Calculated properties

At the DFT-LDA level, Cl_O (3-fold site) in manganite (HMnO2) (1 in every 16 substituted) shows a calculated widest band gap in the vicinity of the Fermi level of 0.401 eV and a calculated HOMO-LUMO energy gap ΔEHL of 0.000 eV.
At the HSE06 hybrid DFT level, Sn_Se (q = 0) (next to 2 Sn and 1 Zr) in a sheet of Sn2ZrPtS4Se4 (periodic cell with 36 atoms) shows a calculated widest band gap in the vicinity of the Fermi level of 0.660 eV.
According to DFT (PBE), Va_Si (q = 0) in HfPtSi (space group F-43m, no. 216) (periodic cell with 24 atoms) has a calculated widest band gap in the vicinity of the Fermi level of 0.599 eV and a calculated HOMO-LUMO energy gap ΔEHL of 0.000 eV.
Experimentally, undoped Hf3N4 (cubic (c-Hf3N4), I-43d) has a band gap of 1.8 eV. At the mBJ level, C_N in cubic Hf3N4 (space group I-43d, no. 220) (1 in every 16 substituted) shows a calculated widest band gap in the vicinity of the Fermi level of 1.574 eV and a calculated HOMO-LUMO energy gap ΔEHL of 0.000 eV.
At the DFT (PBEsol) level, Va_Mo (q = 0) in WMoO6 (space group P4mm, no. 99) (periodic cell with 32 atoms) shows a calculated widest band gap in the vicinity of the Fermi level of 0.609 eV and a calculated HOMO-LUMO energy gap ΔEHL of 0.000 eV.
When unstrained BaZrO3 (perovskite, Pm-3m) is measured, the band gap is 5.0 eV (powder, optical spectroscopy). At the DFT (PBEsol) level, BaZrO3 (space group R-3m, no. 166) (biaxially strained by -2% in the (111) plane) shows a calculated widest band gap in the vicinity of the Fermi level of 2.979 eV and a calculated HOMO-LUMO energy gap ΔEHL of 2.979 eV.
According to DFT (PBE), Al_i (q = 0) in InAl3O6 (space group R-3, no. 148) (periodic cell with 30 atoms) has a calculated widest band gap in the vicinity of the Fermi level of 2.403 eV and a calculated HOMO-LUMO energy gap ΔEHL of 0.000 eV.
At the HSE06@PBE level, Pb substituting for Al in LaYAl2O6 (space group R32) (1 in 8) (remark: doubtful) shows a calculated widest band gap in the vicinity of the Fermi level of 2.986 eV.
According to r2SCAN meta-GGA, Xe_i (q = 0) in In3GaS6 (space group R3, no. 146) (periodic cell with 30 atoms) (remark: doubtful: the cells may differ in a second way, such as a distortion that only some of them made, so their differences needn't come from the stated change) has a calculated widest band gap in the vicinity of the Fermi level of 0.833 eV and a calculated HOMO-LUMO energy gap ΔEHL of 0.833 eV.
As measured, Si0.5Ge0.5 (alloy, amorphous) has an optical gap of 1.43 eV (film, hydrogenated a-Si,Ge:H, about 50 at.% Ge, magnetron sputtered, Tauc plot). At the DFT (PBE) level, In_Si in wurtzite SiGe (space group P63mc, no. 186) (In doping level: 5.56%) shows a calculated widest band gap in the vicinity of the Fermi level of 0.251 eV and a calculated HOMO-LUMO energy gap ΔEHL of 0.000 eV.
According to DFT (PBE), N substituting for O (site 2 of 4) in CdZnW2O8 (space group P2) (12.5% N) has a calculated widest band gap in the vicinity of the Fermi level of 1.724 eV and a calculated HOMO-LUMO energy gap ΔEHL of 0.734 eV.
Experimentally, undoped BaS (rock salt, Fm-3m) has a band gap of 3.8 eV (indirect). According to PBE0, Li_i (q = 0) in rock-salt BaS (space group Fm-3m, no. 225) (periodic cell with 32 atoms) has a calculated widest band gap in the vicinity of the Fermi level of 2.780 eV, a calculated HOMO-LUMO energy gap ΔEHL of 0.105 eV and a largest local spin magnetic moment μ_spin of 0.008 μB.